Computed values

Task: estimate the HLE16 result for HgZn4STe4 (I-4).
Answer: calculated smallest direct gap 1.637 eV

Q: What does r²SCAN+rVV10 give for GaInS2Se (Cmc2_1, #36) (-1.5% strain applied along the [010] axis)?
A: The V/N is 23.1 Å3/atom.

Q: What does r²SCAN+D3(BJ) give for Ta2HfN (P4/nmm, #129)?
A: The V/N is 14.9 Å3/atom.

Q: What does PET-MAD-S 1.6 (machine-learned potential) give for RbCdBiI6 (P312) (at 4.5 GPa)?
A: The V/N is 38.0 Å3/atom.

Q: What does PBEsol give for V2GeN (P6_3/mmc, #194)?
A: The C33 is 323.4 GPa, the C44 is 136.2 GPa, the polycrystalline Poisson's ratio ν (Hill average) is 0.302, the isotropic aggregate VP is 6.989 km/s, the polycrystalline transverse sound velocity is 3.723 km/s and the Debye temperature derived from elastic moduli is 550.7 K.

Task: estimate the PET-OMat-S (machine-learned potential) result for Co4Pd3Ni (C222, #21) (remark: without LO-TO splitting).
Answer: maximum zone-center phonon frequency (no LO-TO splitting) 249 cm⁻¹

Q: What does SevenNet-0 (machine-learned potential) give for SnHgCu2Se2Te2 (Fmm2, #42)?
A: The V/N is 28.5 Å3/atom.

Q: What does PBEsol give for Ba2AsTaO6 (Fm-3m) (remark: without LO-TO splitting)?
A: The maximum zone-center phonon frequency (no LO-TO splitting) is 774 cm⁻¹.

Q: What does PET-MAD-S 1.6 (machine-learned potential) give for MgScCuP2 (P3m1)?
A: The V/N is 17.6 Å3/atom.

Q: What does HSE06+D3 give for TeSe2 (C2, #5) (+1.6% strain applied along the [010] axis) (remark: doubtful: the k-points may have missed a band edge, or a crossing of bands)?
A: The calculated bandgap energy is 1.62 eV.

Q: What does r2SCAN give for AlCu2Ta (P4mm, #99)?
A: The lattice parameter along the a axis is 2.842 Å, the unit-cell parameter c is 6.853 Å, the density ρ is 10.05 g cm⁻³ and the mean NN distance is 2.557 Å.

Q: What does PET-OMAD-S (machine-learned potential) give for c-BN (+1.2% strain applied along the [001] axis)?
A: The strain-induced change in total energy is 1.675 meV/atom and the axial stress under uniaxial loading (tensile positive) is 7.649 GPa.

Task: estimate the r2SCAN result for Cd3BeSe2Te2 (Cmm2, #35).
Answer: E_form -0.62 eV atom⁻¹

Task: estimate the vdW-DF-C09 result for KCaI3 (Cmcm).
Answer: Γ-point frequency of the computational cell's topmost phonon branch 204.5 cm⁻¹

Task: estimate the DD-r²SCANH result for InLi2AsS4 (I-42m, #121).
Answer: calculated smallest direct gap 1.827 eV

Q: What does HSE06 give for CrO (P4_2/mmc, #131) (remark: not the ground state; doubtful)?
A: The V/N is 12.3 Å3/atom.

Q: What does PET-OMat-S (machine-learned potential) give for LiY2Mg (P4mm, #99)?
A: The softest optical mode frequency at q = 0 (negative if unstable) is 110.1 cm⁻¹.

Task: estimate the PBEsol+D3(BJ) result for wurtzite AlN (-0.5% strain applied along the [0001] axis).
Answer: strain-induced change in total energy 0.307 meV/atom and axial stress under uniaxial loading (tensile positive) -1.492 GPa

Q: What does PET-OMAD-S (machine-learned potential) give for ordered Cd0.2Zn0.8Te (R3m, #160)?
A: The E_form is -0.39 eV atom⁻¹.

Q: What does PBEsol give for γ-AlTi (P4/mmm, #123)?
A: The electrical resistivity at 300 K is 19.1 uOhm cm.
As measured, AlTi (phase not stated) has a resistivity of 48.5 μΩ cm (fused sample).

Task: estimate the r2SCAN result for β-Ga2O3 (C2/m, #12) (+1.5% (010) biaxial strain) (remark: without LO-TO splitting).
Answer: maximum zone-center phonon frequency (no LO-TO splitting) 736 cm⁻¹
When unstrained Ga2O3 (monoclinic beta, C2/m) is measured, the highest zone-centre phonon is 766.7 cm⁻¹ (single crystal, 300 K, Raman scattering).

Task: estimate the PBEsol result for PbSnIn2 (I-4m2, #119) (+2% axial strain along [010] at fixed cross-section).
Answer: electronic DOS in a window of about ±0.2 eV centered on the Fermi energy 0.533 states/eV per atom

Q: What does PBEsol give for ordered In0.2Ga0.2Al0.6As (R3m, #160)?
A: The C13 is 35.83 GPa, the C33 is 134.4 GPa, the C44 is 32.41 GPa, the polycrystalline Poisson's ratio ν (Hill average) is 0.269, the Vickers hardness predicted by an empirical model is 5.571 GPa and the isotropic aggregate VP is 5.116 km/s.

Q: What does r2SCAN give for CaB2SiS6 (P1, #1)?
A: The calculated bandgap energy is 3.10 eV.